How well do first-principles methods describe CeNi5Sn (P63/mmc)?

Volume
- calculated, r2SCAN: 14.19 Å³/atom
- lab: 14.68 Å³/atom (diffraction)

Density
- calculated, r2SCAN: 9.23 g/cm³
- lab: 8.78 g/cm³ (directly measured density)